Simulation summary

Formula; Space group; Case; Theory; Remark; Result; measured
BaBi6Nd; Fm-3m, #225; -; PBEsol, quasi-harmonic to first order; -; "α_L (directional mean, 300 K, PBEsol) 23.0 ppm/K; average Grüneisen parameter at 300 K (PBEsol) 2.69"; -
BrOSb; P4/nmm, #129; -; r2SCAN meta-GGA; -; volume per atom 20.8 A^3/atom; -
InZrN2; R-3m; -; GGA-PBE; -; net spin moment 0.00 μB per atom; -
LaSi2Tc2; I4/mmm, #139; -; GGA-PBE; -; "mass density 7.04 g/cm3; ΔE vs. competing phases 16 meV atom⁻¹; cohesive energy 6.01 eV atom⁻¹; electronic density of states at the Fermi level N(E_F) 1.16 per eV per atom"; -
O7P4S; Pmn2_1, #31; -; r²SCAN+rVV10; -; "mass density 2.67 g/cm3; cohesive energy 4.82 eV atom⁻¹"; -
Lu2IrSiTe; P63/mmc; -; r2SCAN meta-GGA; -; E_f -1.30 eV atom⁻¹; -
Ag3VO4; P-43n; -; HSE06 hybrid DFT; -; calculated band gap 2.09 eV; -
NaScF4; I41/a; -; r2SCAN meta-GGA; -; volume per atom 11.8 A^3/atom; NaScF4 (P31): volume 12.50 Å³/atom (293 K, diffraction)
Bi2Li3Pd2; R3m, #160; -; GGA-PBEsol; -; E_f -0.49 eV atom⁻¹; -
BMgSc; P-3m1, #164; -; phonons alone in r²SCAN, at 300 K; -; electron λ_mfp (300 K, r2SCAN) 8.4 nm; -
NaMoN2; P63/mmc; -; GGA-PBE; -; "mass density 5.47 g/cm3; ΔE vs. competing phases 45 meV atom⁻¹; cohesive energy 4.83 eV atom⁻¹; electronic density of states at the Fermi level N(E_F) 0.75 per eV per atom"; -
Hf3S6Sr; C2/m, #12; -; r2SCAN meta-GGA; -; E_f -1.95 eV atom⁻¹; -
HSr; P4/nmm, #129; -; r2SCAN meta-GGA; -; r2SCAN resistivity of a square wire of width 8 nm at 300 K 20.3 μΩ cm; -
Ca2H3Ni2; R-3m, #166; -; r2SCAN meta-GGA; -; E_f -0.34 eV atom⁻¹; -
AgBaO2; P4_2/mmc, #131; no spin; r2SCAN meta-GGA; -; volume per atom 17.5 A^3/atom; -
NiSb3Zr5; P6_3/mcm, #193; -; r2SCAN meta-GGA; -; E_f -0.80 eV atom⁻¹; -
Li4MgN2; I4_1/amd, #141; -; HSE06 hybrid DFT; -; calculated E_g (direct) 2.45 eV; -
AgAuMn2; I4/mmm, #139; -; r2SCAN meta-GGA; -; net spin moment 0.00 μB per atom; -
CuI2PoSb; P3m1, #156; -; HSE06 with spin-orbit coupling; -; "single-axis share of the spin texture at the conduction band minimum in HSE06 50 %; HSE06 spin splitting at the conduction band minimum 157 meV; HSE06 band-gap energy (SOC included) 0.21 eV; fraction of the valence-band-edge spin texture along a single axis (HSE06) 50 %; VB-edge spin splitting Δ_v from HSE06 295 meV; HSE06 Rashba coefficient α_R at the CBM 2.55 eV Å"; -
Cd2La4Sr; I4/mmm, #139; -; PBEsol with the coupling to phonons; -; electronic heat capacity coefficient γ_el 36.73 mJ/(mol K²); -
LuTiO3Cl; C2/m; -; optB86b-vdW; -; volume per atom 14.4 A^3/atom; -
Y3Se2I2; R-3m; -; r²SCAN+rVV10; -; E_f -1.81 eV atom⁻¹; -
AlBiO4Sr; Cm, #8; -; r2SCAN meta-GGA; -; "ε_∞ 4.79; wavenumber of the lowest optical phonon at the Γ point 76 cm⁻¹; frequency of the highest optical mode at the Γ point (LO–TO splitting included) 700 cm⁻¹; average frequency of the IR-active modes 110 cm⁻¹"; -
AlF6LiRb2; P4/mmm, #123; -; r2SCAN meta-GGA; without LO-TO splitting; maximum zone-center phonon frequency (no LO-TO splitting) 603 cm⁻¹; -
HfP; P-6m2, #187; -; r2SCAN meta-GGA; -; volume per atom 18.4 A^3/atom; -
MgMo3N5Zn; P3m1, #156; -; a learned potential, quasi-harmonic to first order, on a structure that the potential relaxed and DFT didn't; -; coefficient of linear thermal expansion parallel to c at 300 K (machine learning force field) 7.0 ppm/K; -
AsLiTe2; R-3m, #166; -; HSE06+D3, of the electrons alone, at long wavelengths; -; "linear birefringence 1.421; RI 4.600"; -
Ba2Bi4GeS10; P4_2/mbc, #135; -; r²SCAN, of the electrons alone, at long wavelengths; -; "RI 2.725; linear birefringence 0.105"; -
CClY; C2/m, #12; -; r²SCAN+rVV10, for the best-conducting or the mean polarisation; -; "threshold energy for interband transitions to give ε″ = 1 (most conductive or averaged polarisation) 1.95 eV; lowest plasmon excitation energy (polarization-averaged or polarized along the best-conducting direction) 1.28 eV"; -
CrNaO6V; P3, #143; -; r2SCAN meta-GGA; -; "mass density 3.49 g/cm3; cohesive energy 4.97 eV atom⁻¹"; -
Pd3Te2; R32; -; r2SCAN meta-GGA; -; "mass density 8.86 g/cm3; ΔE vs. competing phases -70 meV atom⁻¹; cohesive energy 3.77 eV atom⁻¹; electronic density of states at the Fermi level N(E_F) 0.34 per eV per atom"; Pd3Te2 (Rh3Te2 type, Cmcm): density 9.87 g/cm³ (X-ray density, X-ray diffraction)
Cu2Ge2La; I4/mmm, #139; -; phonons alone in PBEsol, at 300 K; -; electron MFP at 300 K 11.7 nm; -